DFT results

[GGA-PBEsol] MgCdMn₂O₄ [Pm]: magnetic moment per atom = 1.24 μ_B/atom
[rev-vdW-DF2] WNbSe₃Te [P3m1], +3% (0001) biaxial strain, out-of-plane dimension fixed (remark: doubtful): E_strain = 21.72 meV per atom
[PET-OMAD-S (machine-learned potential)] GaScO₃ [Cm], under +3.6% shear between [001] and [010]: E_strain = 2.779 meV per atom, τ_shear = 2.186 GPa
[HSE] ScSbSeTe2, sheet (remark: doubtful): ionization potential (IP) = 6.09 eV
[LDA] NbN [Fm3̄m]: average volume per atom = 10.3 Å3/atom; vs experiment: volume 10.52 Å³/atom (diffraction)
[GGA-PBE] GeSi₂N₄ [Pm], under uniaxial strain of +1.5% in the [100] direction, other dimensions fixed: ⟨dNN⟩ = 1.765 angstrom, smallest first-neighbour distance of nitrogen = 1.738 angstrom, distance from N to its farthest first-shell neighbor = 1.873 angstrom
[r²SCAN] zincblende GaN [F4̄3m], +1% biaxial strain parallel to (110): computed electronic band gap = 2.00 eV; vs experiment: unstrained GaN (zincblende, F-43m): band gap 3.23 eV (298 K)
[GW (G₀W₀@PBE)] InGaSSe [P6̄m2]: computed Eg (direct) = 1.377 eV
[GGA-PBE] InAl₃P₂As₂ [Pmm2], +0.8% axial strain in the [100] direction: average volume per atom = 23.6 Å3/atom
[GGA-PBE] Mg₂ZnPAs [P3m1]: average volume per atom = 19.5 Å3/atom
[GGA-PBEsol] Y2GeO5 [C2/c], +2.4% biaxial strain in the (100) plane, other dimensions held: average electron effective mass = 0.45 m0
[GGA-PBEsol] ordered Sn₀.₂₅Ge₀.₆₂₅Si₀.₁₂₅ [I4̄2m], +2% (001) biaxial strain, out-of-plane dimension fixed: ⟨dNN⟩ = 2.525 angstrom, smallest first-neighbour distance of silicon = 2.475 angstrom, distance from Si to its farthest first-shell neighbor = 2.475 angstrom